Computed values

- GeCSi10 (space group Cm): DFT-r2SCAN atomic volume 18.6 Å3/atom
- Zr2VN3 (space group C2/m): DFT-PBEsol near-Fermi-level density of states (DOS, window half-width ≈ 0.4 eV) 0.467 states/eV per atom, maximum local spin moment 1.297 Bohr magnetons
- rock-salt MnS, under 3 GPa pressure: DFT (LDA) (remark: not the ground state) near-Fermi-level density of states (DOS, window half-width ≈ 0.2 eV) 0.709 states/eV per atom, mean carrier speed at the Fermi energy 5.323 10⁵ m/s, spin polarization near the Fermi level -25.00 %, maximum local spin moment 3.723 Bohr magnetons; vs experimental value: MnS (Fm-3m) at ambient pressure: ordered moment = 4.54 μB (powder, for Mn, 4.2 K, neutron diffraction)
- AuTe2I (space group Pmma), (001) biaxial strain, ε = -2%: DFT-PBE atomic volume 31.9 Å3/atom; vs experimental value: unstrained AuTe2I (Pmma): volume = 30.24 Å³/atom (diffraction)
- GeZnTe2 (space group R-3m): DFT-PBE D_calc 6.415 g/cc, mean nearest-neighbour (NN) spacing 2.923 angstrom, unit-cell parameter a 4.173 angstrom, unit cell dimension c 20.25 angstrom, average distance from the Ge site to its 6 nearest neighbors 2.979 angstrom
- Zn4S3O (space group Cm), (010) biaxial strain, ε = -2.4%: PBE+D3(BJ) atomic volume 17.0 Å3/atom
- Y2SiGeO7 (space group Cm), -3% uniaxial strain along [010]: DFT-PBEsol average electron effective mass 0.48 m₀
- CrMnSTe (space group P3m1): SevenNet-l3i5 (machine-learned potential) atomic volume 18.7 Å3/atom